Compound & Space group & System & Method & Remark & Result & measured \\
\hline
MoNiSi2 & P21 & - & PET-OMat-S (machine-learned potential) & - & shear modulus (Hill average) 71.92 GPa; Young's modulus (Hill average) 190.6 GPa; Poisson's ratio (Hill average) 0.325; longitudinal speed of sound in a polycrystal 6.455 km/s; transverse speed of sound in a polycrystal 3.288 km/s; elastic Debye temperature 464.7 K & - \\
Ga4Te3Se & P3m1 & +3% uniaxial strain along [0001] & r²SCAN+D3(BJ) & - & hole mass (harmonic mean over directions) 0.333 m_e & - \\
Ca3Ag3PAs2 & P-6 & -2.4% biaxial strain in the (0001) plane & DFT-PBEsol & - & strain normal to the (0001) plane 1.829 % & - \\
H2NbSc & Pmmm, No. 47 & ε_[100] = +1.6%, uniaxial & DFT-PBE & - & volume 11.8 Å³/atom & - \\
Cd3HgS4 & P-43m, No. 215 & - & PET-OMAD-S (machine-learned potential) & - & shear modulus (Hill average) 16.53 GPa; Young's modulus (Hill average) 45.40 GPa; elastic constant C11 71.66 GPa; elastic constant C12 53.72 GPa; elastic constant C44 24.87 GPa; Poisson's ratio (Hill average) 0.373 & - \\
CaO2Zn & P-4m2, No. 115 & - & optB88-vdW & - & hole mass (harmonic mean over directions) 3.140 m_e & - \\
B2 CuZr & - & ε_[110] = +1.6%, uniaxial & DFT (r2SCAN) & - & density of states within about 0.2 eV of the Fermi level 1.339 states/eV per atom; mean Fermi velocity 3.034 10⁵ m/s; largest spin moment on one atom 0.000 μB & - \\
Cu2Ti3TeP6O24 & R3 & -1.5% biaxial strain in the (0001) plane & PET-MAD-S 1.6+D3(BJ) (machine-learned potential) & - & volume 12.4 Å³/atom & - \\
AlIn3 & P4/mmm, No. 123 & - & DFT-PBE & - & density of states within about 0.2 eV of the Fermi level 0.481 states/eV per atom; mean Fermi velocity 9.820 10⁵ m/s & - \\
BiSbSe2 & P3m1, No. 156 & - & DFT (LDA) & - & volume 27.3 Å³/atom & - \\
Mg3Gd8Co & P63mc & - & PBE+U & - & energy of formation -0.02 eV/atom & - \\
chalcopyrite CuGaTe2 & - & - & DFT-PBEsol & - & calculated band gap 0.35 eV & band gap 1.23 eV (chalcopyrite) \\
PtCu5 & Cmmm & +2% uniaxial strain along [001], other dimensions held & rev-vdW-DF2 & - & density of states within about 0.2 eV of the Fermi level 0.324 states/eV per atom & - \\
L12 Fe3Ge & - & - & revPBE & - & density of states within about 0.2 eV of the Fermi level 0.761 states/eV per atom; mean Fermi velocity 2.859 10⁵ m/s; spin polarisation near the Fermi level -24.38 %; largest spin moment on one atom 2.329 μB & ordered moment 2.2 μB (for Fe, magnetization and Mossbauer spectroscopy) \\
Ge2HfSi & P3m1, No. 156 & - & PET-OMat-S (machine-learned potential) & - & lowest optical phonon at the zone centre (negative if imaginary) 10.59 cm⁻¹ & - \\
BaNa2S2 & P-3m1, No. 164 & - & PET-OMAD-S+D3(BJ) (machine-learned potential) & - & shear modulus (Hill average) 21.21 GPa; Young's modulus (Hill average) 54.04 GPa; elastic constant C11 67.14 GPa; elastic constant C12 25.12 GPa; elastic constant C13 28.56 GPa; elastic constant C33 59.83 GPa & - \\
PbPt3S4 & Pmmm, No. 47 & - & DFT-PBEsol & doubtful: it includes the strain energy of another functional's geometry & energy of formation -0.33 eV/atom & - \\
AlBrCuI3 & Cm, No. 8 & - & PBE+D3(BJ) & - & lattice constant a 13.15 Å; lattice constant b 3.893 Å; lattice constant c 7.002 Å; density 5.190 g/cm³; mean distance to the nearest neighbour 2.654 Å; β of the conventional cell 100.3 ° & - \\
full-Heusler InNi2Ti & - & -0.75% (001) biaxial strain & DFT (r2SCAN) & - & density of states within about 0.2 eV of the Fermi level 0.821 states/eV per atom; mean Fermi velocity 2.989 10⁵ m/s; energy relative to the unstrained cell 0.756 meV/atom; mean in-plane stress, positive in tension -1.054 GPa & - \\
BiSbSe2Te & P2/m & - & PBE+D3(BJ) & - & mean electron mass 0.12 m_e & - \\
In4Te3S & Cmmm & - & PET-OMAD-S (machine-learned potential) & - & energy of formation -0.29 eV/atom & - \\
Fe3MnNi4 & I4/mmm, No. 139 & ε_[001] = +0.5%, uniaxial & DFT-PBE & - & mean transverse strain -0.275 % & - \\
Ag2O3 & Fdd2, No. 43 & ε_[001] = +0.8%, uniaxial & DFT-PBE & - & longest distance from Ag to its first shell of neighbours 2.073 Å; mean transverse strain -0.213 % & - \\
BrIKRb & P4/mmm, No. 123 & - & revPBE+D3 & - & elastic Debye temperature 128.6 K & - \\